First-principles data

crystal	space group	case	method	remark	result	lab value
GaS	R-3m	+0.75% shear strain between [11-20] and [0001]	rVV10	without LO-TO splitting	highest Γ-point phonon frequency 343 cm^-1	GaS (3R rhombohedral R-3m): highest zone-centre phonon = 362 cm⁻¹ (film, Raman)
orthorhombic P2TaV	Imm2, orthorhombic	-	LDA (VWN)	-	N(E) within ~0.2 eV of E_F 0.232 states/eV per atom; average v_F 2.609 10⁵ m/s	-
C2Ca-III	C2/m, monoclinic	-	DFT (r2SCAN)	-	mean atomic volume 16.2 Å3/atom	C2Ca (P-1): volume = 16.32 Å³/atom (diffraction)
monoclinic SeTe3W2	Cm, monoclinic	-	r2SCAN+rVV10	-	average distance from Se to its 3 nearest neighbors 2.547 Å; average distance from Te to its 3 nearest neighbors 2.719 Å	-